Computed values

Crystal  Symmetry  Case  Method  Remark  Result  observed
monoclinic Ca16AgSi7O32  Cm  -  r2SCAN meta-GGA  -  ΔE_f -3.11 eV/atom  -
hexagonal Sc2InS  P6_3/mmc  face: (0 0 1)  r2SCAN+rVV10, with faces that a learned potential relaxed and DFT didn't  -  E_form of a 5 nm particle from MLFF-relaxed slabs not re-relaxed in DFT -1.140 eV/atom  -
monoclinic LaIrO4  P2_1/c  -  r2SCANh  -  V/N 13.2 Å³ per atom  -
orthorhombic ZnP  Pbca  -  r2SCAN meta-GGA  -  ρ_calc 4.66 g cm⁻³; ΔE vs. competing phases 42 meV per atom; cohesion energy 2.68 eV/atom  -
Magnéli phase V6O11  -  (102) face  r2SCAN+rVV10  -  γ_surf 1.35 J/m2  -
NbAs  P-6m2  (11-20) surface  r2SCAN meta-GGA  -  γ_surf 2.06 J/m2  -
tetragonal ZrCo2B2  I4/mmm  -  r2SCAN meta-GGA  -  G 172 GPa; Young's modulus (Y) 417 GPa  -
Li2Mg2Ag5  P-1  -  r2SCAN meta-GGA  -  V/N 17.2 Å³ per atom  -
orthorhombic CsLi2P  Pmmn  -  r2SCAN meta-GGA  -  magnetization M 0.00 Bohr magnetons per atom  -
cubic Hf3N4  I-43d  -  HSE06 hybrid DFT  -  calculated E_g 1.95 eV  band gap = 2.05 eV (soft X-ray absorption and emission spectroscopy)
rhombohedral Al31WO48  R3  -  r2SCAN meta-GGA  the magnetic order is undecided  highest magnetic moment on any atom 1.34 Bohr magnetons; J_s 0.05 T; magnetic energy difference ΔE = E_other − E_FM (lowest-energy other order) 0.0 meV per magnetic atom  -
cubic Sc3Fe3InGa8  Pm-3m  -  r2SCAN meta-GGA  the magnetic order is undecided  magnetization M 0.00 Bohr magnetons per atom  -
rhombohedral Bi15Zr16SbO56  R-3m  -  HSE06 hybrid DFT  -  calculated E_g 3.34 eV  -
orthorhombic Pb2MgO3  Pnma  (001) face  r2SCAN meta-GGA  -  ionization energy 4.75 eV  -
orthorhombic Ca4Au3Ga  Pmm2  (001) face  the study of adsorption in HSE06+D4 (starting from r2SCAN's structures)  -  energy of adsorption of CO from the D4-corrected HSE06 hybrid functional -0.91 eV  -
orthorhombic SrZn2As2  Pnma  -  HSE06 hybrid DFT  -  calculated direct band gap 1.08 eV; calculated electronic band gap E_g with SOC included 1.00 eV  -